Simulation summary

Calculations on hexagonal Ag4Zr3Ge2 (P-62m) (-3% biaxial strain in the (0001) plane) with PBE yield an ε⊥ (normal to the (0001) plane) of 4.353 %.
With PBEsol, we obtain for orthorhombic ordered Ba0.5Sr0.5Hf0.5Ti0.5O3 (Pmmm) a cell parameter a of 4.052 Å, a cell parameter along the b axis of 5.691 Å, a lattice constant c of 5.695 Å, a mass density of 6.919 g/cc and an average nearest-neighbour interatomic distance of 2.156 Å.
Calculations on Ga3AlN4 (P-43m) (+1.6% biaxial strain in the (001) plane) with PBEsol yield a calculated lowest direct band-gap energy E_dir of 2.126 eV. Experiment gives Ga3AlN4 (alloy, P63mc) a band gap of 3.95 eV (film, 106 nm, 300 K, spectroscopic ellipsometry).
Calculations on monoclinic PdPt3GeSi3 (Pm) with PBE yield an E_form of -0.57 eV/atom.
With HSEsol, we obtain for rutile ruthenia a calculated energy gap of 0.00 eV. Experimentally, RuO2 (P42/mnm) has a band gap of 0 eV (a metal, no gap).
With SevenNet-0 (machine-learned potential), we obtain for tetragonal ordered Sr0.5Ca0.5CdO2 (P4/mmm) a mean atomic volume of 15.5 Å^3/atom.
Calculations on CsCl-type thallium monoiodide (Pm-3m) with TPSS yield a calculated lowest direct band-gap energy E_dir of 2.094 eV. When TlI (Cmcm) is measured, the band gap is 2.79 eV.
Calculations on tetragonal WHfTe8 (P422) with PBE yield an electronic density of states near the Fermi level (within about 0.2 eV) of 0.308 states/eV per atom.
With vdW-DF-cx, we obtain for orthorhombic AlScTe2H2 (Pmm2) (at 4 GPa) an electronic density of states near the Fermi level (within about 0.2 eV) of 0.194 states/eV per atom.
With mBJ, we obtain for Sr2HfTiO6 (P4/mmm) (remark: doubtful) an average electron effective mass of 0.93 m_0.
With PBE, we obtain for trigonal Ga2InYO6 (P-3m1) a mean atomic volume of 12.4 Å^3/atom.
Calculations on MgCdZnO3 (P21) (+3% biaxial strain in the (001) plane, other dimensions held) with r2SCAN yield a reciprocal of the direction-averaged inverse hole effective mass of 0.831 m_0, a strain energy Es of 20.42 meV atom⁻¹ and a direction-averaged in-plane stress σip (positive for tension) of 7.970 GPa.
Calculations on cubic MnAu (Pm-3m) (on the lattice of NiMn) with MACE-MPA-0 (machine-learned potential) yield a stiffness matrix element C11 of 375.9 GPa, a stiffness matrix element C12 of 382.1 GPa and a stiffness matrix element C44 of 213.2 GPa.
With PBE, we obtain for 15R-zinc monosulfide a mean atomic volume of 20.2 Å^3/atom. As measured, it has a volume of 19.85 Å³/atom (15-layer polytype, diffraction).
With PBEsol, we obtain for monoclinic Cu5Tl3O4 (C2) (remark: doubtful) an average electron effective mass of 0.67 m_0.
Calculations on orthorhombic WVN2 (Pmm2) with r2SCAN yield a mean atomic volume of 9.4 Å^3/atom.
Calculations on Ta3Al (Pm-3n) with LDA yield a mean atomic volume of 16.7 Å^3/atom.
Calculations on CrBr3 (R-3) with rev-vdW-DF2 yield a reciprocal of the direction-averaged inverse hole effective mass of 2.775 m_0 and a largest single-site spin moment (m_max) of 2.905 Bohr magnetons. Experiment gives it an ordered moment of 2.74 μB (for Cr, extrapolated to 0 K, by neutron diffraction, on a powder).
With r2SCAN, we obtain for trigonal NiCoGe (P3m1) a total magnetic moment per atom of 0.34 Bohr magnetons per atom.
With PBE, we obtain for rhombohedral ZrGe5N8 (R-3m) an average electron effective mass of 0.10 m_0.
Calculations on Mn4AsP3 (P-6m2) with LDA yield a total magnetic moment per atom of 1.16 Bohr magnetons per atom.
Calculations on a two-dimensional crystal of ScInTe3 with LDA (remark: doubtful: the gap is so narrow that the bands may be crossed or inverted) yield a calculated energy gap of 0.10 eV.
With LDA, we obtain for orthorhombic ordered In0.5Ga1.5NAs (Amm2) an electronic density of states near the Fermi level (within about 0.2 eV) of 0.177 states/eV per atom.
With PBE, we obtain for rhombohedral SnAl2BaO6 (R32) (at 4 GPa) a cell parameter a of 5.355 Å, a lattice constant c of 13.39 Å, a mass density of 6.080 g/cc, an average nearest-neighbour interatomic distance of 2.003 Å and a mean Sn-site bond distance (CN = 3) of 2.069 Å.
Calculations on trigonal Al5YN6 (P-3m1) with rSCAN yield a calculated lowest direct band-gap energy E_dir of 1.570 eV.
With PBE, we obtain for rock salt gallium monophosphide an electronic density of states near the Fermi level (within about 0.2 eV) of 0.531 states/eV per atom and a mean Fermi velocity ⟨vF⟩ of 8.302 10⁵ m/s.
With MACE-MPA-0 (machine-learned potential), we obtain for orthorhombic VTiO4 (Pmc21) (+2% biaxial strain in the (001) plane) a mean atomic volume of 17.3 Å^3/atom.
With GW (G₀W₀@LDA), we obtain for ZrTiO4 (P-4m2) a calculated energy gap of 3.91 eV. Experimentally, ZrTiO4 (alloy, Pbcn) has a band gap of 3.65 eV (diffuse reflectance at room temperature).
Calculations on rhombohedral ordered Mg0.5Zn0.5O (R3m) (-1% biaxial strain in the (10-10) plane) with rigid-ion Morse (force field) yield a mean atomic volume of 11.8 Å^3/atom.
Calculations on tetragonal CuInH2O2 (P-4m2) with PBE+D3(BJ) yield a mean atomic volume of 10.9 Å^3/atom.
With LAK, we obtain for scotlandite (lead sulphite) a calculated energy gap of 4.01 eV.
Calculations on Hf2VWMn4 (R-3m) (on the lattice of Ti2VWMn4) with PBEsol yield an average nearest-neighbour interatomic distance of 2.499 Å and a mean Hf-site bond distance (CN = 14) of 2.693 Å.